Calculated properties

With HSE06@PBE, we obtain for InAl2GaO6 in Cm a computed bandgap of 4.33 eV. With r²SCAN, we obtain for Y3Sc2InN6 in P2/m (+1.5% uniaxial deformation along [100]) a computed bandgap of 1.01 eV. With GGA-PBE, we obtain for ZrNbN2 in P4/mmm ((001) biaxial strain, ε_∥ = -4.5%, ε_⊥ = 0) a computed bandgap of 0.00 eV. With GGA-PBE, we obtain for rock-salt InSe in Fm-3m a computed bandgap of 0.00 eV. As measured, InSe (phase not stated) has a band gap of 1.2 eV. With GGA-PBE, we obtain for Li2Fe3TeO8 in P63mc (at 4.5 GPa) a computed bandgap of 0.00 eV. With GGA-PBEsol, we obtain for Ta3NbNi8 in P3m1 (+3% shear strain between [0001] and [1-100]) a computed bandgap of 0.00 eV. Calculations on rutile MgF2 in P42/mnm (-3.6% biaxial strain in the (001) plane) with HSE06@PBE yield a computed bandgap of 9.58 eV. Experimentally, unstrained MgF2 (P42/mnm) has a band gap of 12.0 eV. Calculations on Hg2Mn3O8 in C2/m with GGA-PBE yield a computed bandgap of 0.62 eV. Calculations on vacancy-ordered double perovskite cesium tellurium chloride (-0.5% uniaxial deformation along [110]) with GGA-PBEsol yield a computed bandgap of 2.57 eV. In experiments on unstrained Cs2TeCl6 (Fm-3m), the optical gap is 3.15 eV (powder, 300 K, UV-vis absorption). Calculations on ZnGeN2 (zinc germanium nitride) in Pna21 (cell parameters taken from ZnSiN2) with GGA-PBE yield a computed bandgap of 2.28 eV. Experiment gives ZnGeN2 (Pna21) a band gap of 3.4 eV (vapor-liquid-solid grown, photoluminescence). With GGA-PBEsol, we obtain for WNiSi2 in P4/mmm a computed bandgap of 0.00 eV. Calculations on Sn3S5Se in P3m1 (+3% uniaxial strain along [0001]) with optB88-vdW yield a computed bandgap of 0.68 eV. With PBE+D3(BJ), we obtain for ZnAl2GeO6 in P-3m1 a computed bandgap of 0.00 eV. With optB88-vdW, we obtain for GeSi15 in Amm2 ((010) biaxial strain, ε_∥ = +1.5%, ε_⊥ = 0) a computed bandgap of 0.75 eV. With vdW-DF-cx, we obtain for BP in P63/mmc (+1% uniaxial strain along [1-100]) a computed bandgap of 0.00 eV. In the lab, unstrained BP (zinc blende, F-43m) shows a band gap of 2.0 eV. Calculations on ZrNF in F-43m (-0.5% uniaxial strain along [001]) with GGA-PBEsol yield a computed bandgap of 3.16 eV. Calculations on a nanosheet of GeSnSe4 with GGA-PBEsol yield a computed bandgap of 0.21 eV. With GGA-PBE, we obtain for Mo in Im-3m (at 1.5 GPa) a computed bandgap of 0.00 eV. In the lab, Mo (Im-3m) at ambient pressure shows a band gap of 0 eV (a metal, no gap). Calculations on TaSi4C5 in P3m1 with r²SCAN yield a computed bandgap of 0.00 eV. Calculations on Nb2TiVS8 in Cm (biaxial ε_∥ = +2%, (001) plane) with GGA-PBEsol yield a computed bandgap of 0.00 eV. With PBE+SOC, we obtain for zinc-blende AlAs in F-43m a computed bandgap of 1.36 eV. Experimentally, it has a band gap of 2.2 eV (zinc blende, 300 K). With GGA-PBE, we obtain for AgBi in P4/mmm a computed bandgap of 0.00 eV. As measured, AgBi (phase not stated) has a band gap of 0 eV (a metal, no gap). Calculations on Cr in Fm-3m with WC yield a computed bandgap of 0.00 eV. As measured, Cr (bcc, Im-3m) has a band gap of 0 eV (a metal, no gap). With r²SCAN, we obtain for SnSSe in Cc (+0.8% uniaxial deformation along [010]) a computed bandgap of 1.96 eV. In experiments on SnSSe (alloy, P-3m1), the band gap is 1.59 eV (nanostructure, diffuse reflectance).